DFT results

Q: What does PET-OMat-S (machine-learned potential) give for YNi3Al2 [Cmmm] (remark: without LO-TO splitting)?
A: The ω_max(Γ) is 448 cm⁻¹.

Q: What does PBEsol give for FrAu₂CuSe₂ [C2/m] (-2% [010] uniaxial strain) (remark: without LO-TO splitting)?
A: The ω_max(Γ) is 305 cm⁻¹.

Task: estimate the r2SCAN+D3(BJ) result for VTi₂Se₆ [R3̄] (remark: without LO-TO splitting).
Answer: ω_max(Γ) 305 cm⁻¹

Q: What does MACE-MPA-0 (machine-learned potential) give for LiCd₂GaO₄ [I4̄2m] (remark: without LO-TO splitting)?
A: The ω_max(Γ) is 585 cm⁻¹.

Task: estimate the r²SCAN result for ZrSn₃O₈ [Pmmm] (remark: without LO-TO splitting).
Answer: ω_max(Γ) 777 cm⁻¹

Task: estimate the PBEsol result for Ba₂PtSe [P4/mmm] (remark: without LO-TO splitting).
Answer: ω_max(Γ) 134 cm⁻¹

Task: estimate the HSE06 result for NaInSnF₆ [P312] (+1% equibiaxial strain in (0001), other strain components zero) (remark: without LO-TO splitting).
Answer: ω_max(Γ) 554 cm⁻¹

Task: estimate the HSE06 result for zircon-type bismuth vanadate (+2.25% equibiaxial strain in (001), other strain components zero) (remark: without LO-TO splitting).
Answer: ω_max(Γ) 878 cm⁻¹
Measurements on unstrained BiVO4 (I41/amd) find a highest zone-centre phonon of 858 cm⁻¹ (Raman).

Q: What does PBEsol give for In₃Ga₅Sb₈ [R3m] (remark: without LO-TO splitting)?
A: The ω_max(Γ) is 209 cm⁻¹.

Task: estimate the r²SCAN result for Ge₃Pb₅ [R3m] (remark: without LO-TO splitting).
Answer: ω_max(Γ) 193 cm⁻¹

Task: estimate the LDA result for Rb2SBr4 [I4/mmm] (remark: without LO-TO splitting).
Answer: ω_max(Γ) 247 cm⁻¹

Task: estimate the MACE-MPA-0 (machine-learned potential) result for Cs₂Li₂TiTe₄ [C222] (remark: without LO-TO splitting).
Answer: ω_max(Γ) 331 cm⁻¹

Q: What does PBEsol give for MoFe₈ [I4/mmm] (remark: doubtful; without LO-TO splitting)?
A: The ω_max(Γ) is 319 cm⁻¹.

Q: What does PBEsol give for AlN (aluminum nitride) [R3m] (7.5 GPa) (remark: without LO-TO splitting)?
A: The ω_max(Γ) is 876 cm⁻¹.
As measured, AlN (F-43m) has a highest zone-centre phonon of 646 cm⁻¹ (film, infrared spectroscopic ellipsometry).

Task: estimate the optB88-vdW result for Si₄GeC₃ [P4̄3m] (+0.8% biaxial strain parallel to (001)) (remark: doubtful: the result may have an error that comes from the set-up or the analysis; without LO-TO splitting).
Answer: ω_max(Γ) 663 cm⁻¹

Q: What does PBEsol give for NaScAg₂Cl₆ [R3] (remark: without LO-TO splitting)?
A: The ω_max(Γ) is 283 cm⁻¹.